Li5HBr3F (Cm); SevenNet-l3i5 (machine-learned potential) (remark: without LO-TO splitting); highest phonon wavenumber at q = 0 (without LO–TO splitting) 1003 cm-1
ordered Ga0.5Al0.5N (R-3m), +0.8% uniaxial strain parallel to [11-20]; HSE06 hybrid DFT; calculated energy gap 3.61 eV
rock-salt gallium nitride, +2% uniaxial strain parallel to [001]; r2SCAN meta-GGA; calculated energy gap 0.94 eV [measured: unstrained GaN (wurtzite, P63mc): band gap = 3.51 eV (2 K)]
Rb2AgInCl6 double perovskite; r2SCAN+D3(BJ); calculated minimum direct energy gap 1.541 eV
CuTe (P42/mnm); PBEsol+SOC; near-Fermi-level density of states (DOS, window half-width ≈ 0.2 eV) 0.749 states/eV per atom
skippenite (Bi2Se2Te) (R-3m), under 6 GPa pressure; BLYP+D3(BJ); calculated energy gap 0.55 eV [measured: Bi2Se2Te (alloy, R-3m) at ambient pressure: band gap = 0.25 eV (ARPES at 10-80 K)]
Al3 As1 Ga1 N2 P1 (Cm); SevenNet-l3i5 (machine-learned potential); cell volume per atom 15.6 Å³/atom
ordered Ga0.25Al0.75P0.5As0.5 (Pmm2), under 1.5 GPa pressure; HSE06 hybrid DFT; calculated minimum direct energy gap 2.091 eV
Ag2 Hf2 Nb1 O10 P1 (C2); r2SCAN meta-GGA (remark: doubtful: the cell and its end members may not have kept one structure); mixing energy relative to AgHfPO5 and AgHfNbO5 in the C2/c structure 10.74 meV/atom
dinickel boride (Ni2B) (I4/mcm), -1% isotropic strain within the (001) plane; DFT (PBEsol); near-Fermi-level density of states (DOS, window half-width ≈ 0.2 eV) 0.579 states/eV per atom; total energy per atom referenced to zero strain 2.657 meV/atom; average in-plane stress (σ_xx + σ_yy)/2 (tensile > 0) -5.221 GPa
ordered WSe0.75S0.75Te0.5 (P1); rVV10 (remark: doubtful: it relaxed to a cell whose proportions differ from the given one's by over 8%); B_0 51 GPa
ordered Cd0.5Zn0.5Se0.25S0.75 (C2), lattice parameters set to Mg2Zn2SeS3 values; r2SCAN meta-GGA; calculated minimum direct energy gap 1.944 eV